We ran GGA-PBEsol on LaCoAs2 (P4/nmm) and found that its calculated band gap is 0.00 eV.

We ran GGA-PBEsol on cesium hexafluoroiridate(IV) (Fm-3m, No. 225) ((111)-plane biaxial strain: +3%) and found that its density of states within about 0.2 eV of the Fermi level is 0.909 states/eV per atom, its spin polarisation near the Fermi level is -99.54 %, its largest spin moment on one atom is 0.490 μB, its energy relative to the unstrained cell is 2.364 meV/atom and its mean in-plane stress, positive in tension is 0.611 GPa.

We ran DFT-LDA on Pb2SeBr2 (R-3m) (-2.4% uniaxial strain along [1-100]) and found that its calculated smallest direct gap is 1.382 eV.

When Cd2Pb3Se5 (R-3m, No. 166) (under uniaxial strain of +2% in the [11-20] direction) is calculated with r2SCAN meta-GGA, the volume is 26.9 Å³ per atom.

We ran PET-OMat-S (machine-learned potential) on Cd3BeMg2Se6 (P3m1, No. 156) and found that its shear modulus (Hill average) is 15.33 GPa, its Young's modulus (Hill average) is 41.46 GPa, its elastic constant C11 is 65.08 GPa, its elastic constant C12 is 36.76 GPa, its elastic constant C13 is 32.57 GPa and its elastic constant C33 is 88.57 GPa.

We ran SevenNet-0 (machine-learned potential) on zinc-blende BeS (F-43m) (-1.5% biaxial strain in the (111) plane) and found that its energy relative to the unstrained cell is 4.186 meV/atom and its mean in-plane stress, positive in tension is -3.154 GPa.

Measurements on TaBiBa2O6 (R-3) find a band gap of 3.2 eV (film, 40 nm, optical absorption). We ran CAM-B3LYP on TaBiBa2O6 (C2/m, No. 12) ((010) biaxial strain, ε∥ = +3%, ε⊥ = 0) and found that its calculated band gap is 6.49 eV.

When GaScN2 (P-3m1, No. 164) (constrained to the InGaN2 lattice) is calculated with r2SCAN meta-GGA, the electron effective mass is 0.34 electron masses.

We ran EV93 on Fe3Ru2Pt4Ni3 (P2/m) (remark: not the ground state) and found that its magnetic moment is 1.11 μB per atom.

When Pd2Pt2Co (I4/mmm, No. 139) is calculated with SevenNet-l3i5 (machine-learned potential), the volume is 14.5 Å³ per atom.

We ran mTASK on C10H4Cl2N2S (P-1, No. 2) (P = 6 GPa) and found that its calculated band gap is 1.51 eV.

We ran r2SCAN meta-GGA on NiCuRh4Ru6 (P3m1, No. 156) and found that its density is 11.89 g/cm³, its mean distance to the nearest neighbour is 2.604 Å, its lattice constant a is 2.689 Å, its lattice constant c is 25.43 Å and its mean distance from the Rh site to its 12 nearest neighbours is 2.675 Å.

Measurements on GeO2 (amorphous) find a longitudinal speed of sound of 3.61 km/s (290 K), a transverse speed of sound of 2.21 km/s (290 K) and a Debye temperature of 307 K (from elastic constants, sound velocities). When α-cristobalite germania (P4_12_12, No. 92) is calculated with HSE06 hybrid DFT, the elastic constant C33 is 42.12 GPa, the elastic constant C44 is 47.00 GPa, the longitudinal speed of sound in a polycrystal is 3.830 km/s, the transverse speed of sound in a polycrystal is 2.678 km/s and the elastic Debye temperature is 346.5 K.

We ran vdW-DF3-opt1 on Ag3NO3Se (R3c, No. 161) and found that its calculated smallest direct gap is 0.723 eV.

We ran PET-MAD-S 1.6 (machine-learned potential) on CdGa2ZnBa (I-4m2, No. 119) and found that its shear modulus (Hill average) is 27.86 GPa, its Young's modulus (Hill average) is 69.98 GPa, its elastic constant C11 is 84.48 GPa, its elastic constant C12 is 19.12 GPa, its elastic constant C13 is 38.44 GPa and its elastic constant C33 is 69.36 GPa.

When delafossite silver indium oxide (R-3m, No. 166) ((11-20)-plane biaxial strain: -3%) is calculated with HSE06 hybrid DFT, the strain normal to the (11-20) plane is 2.884 %.